DFT results

Experimentally, Sb2Se3 (Pnma) has a band gap of 1.2 eV (300 K). At the HISS level, Sb2Se3 in P21/m shows a calculated band gap of 0.75 eV. According to SCAN+rVV10, LiHSe in P-1 (on the lattice of InHSe) has a calculated band gap of 1.82 eV. At the LDA+SOC level, Ta2TiSiC4 in P3m1 shows a calculated band gap of 0.00 eV. At the HISS level, ordered Mg0.8Zn0.2Se in R3m (3 GPa) shows a calculated band gap of 3.69 eV. According to HSE12, ordered Al0.75Ga0.25O in P1 (under uniaxial strain of +2.4% in the [001] direction) has a calculated band gap of 3.61 eV. At the DFT-r2SCAN level, CaLaAuCu in Amm2 shows a calculated band gap of 0.00 eV. According to optB86b-vdW, Lu2SiGeS2 in P-4m2 has a calculated band gap of 0.00 eV. At the DD-r2SCANH+SOC level, Ba3In3Ge2SbO14 in P321 shows a calculated band gap of 5.72 eV. When Ga2AlN3 (alloy, P63mc) is measured, the band gap is 4.09 eV (film, photoluminescence peak). At the evGW@r2SCAN level, Ga2AlN3 in I-4m2 (10 GPa) shows a calculated band gap of 4.82 eV. According to DFT-HSE06, ordered Sc0.875Al0.125N in Cmmm has a calculated band gap of 1.17 eV. According to DSH, TiGeSi2O8 in Immm (+1.6% (001) biaxial strain) has a calculated band gap of 4.93 eV. At the DFT (LDA) level, Sr3Mg2As4 in C2/m shows a calculated band gap of 0.00 eV. According to DFT-HSE06, GaAl5Sb6 in C222 has a calculated band gap of 1.55 eV. In experiments on SiC (4H, P63mc), the band gap is 3.28 eV (p-type). According to DFT (LDA), 4H-SiC in P6_3mc (-3.6% biaxial strain in (0001), no Poisson relaxation) has a calculated band gap of 1.89 eV. When unstrained WO3 (P21/c) is measured, the band gap is 2.7 eV. At the DSH level, WO3 in Pbcn (under uniaxial strain of +1% in the [100] direction) shows a calculated band gap of 3.65 eV. At the DFT-HSE06 level, YRu2SiP in I4mm (at the lattice parameters of YFe2SiP) shows a calculated band gap of 0.00 eV.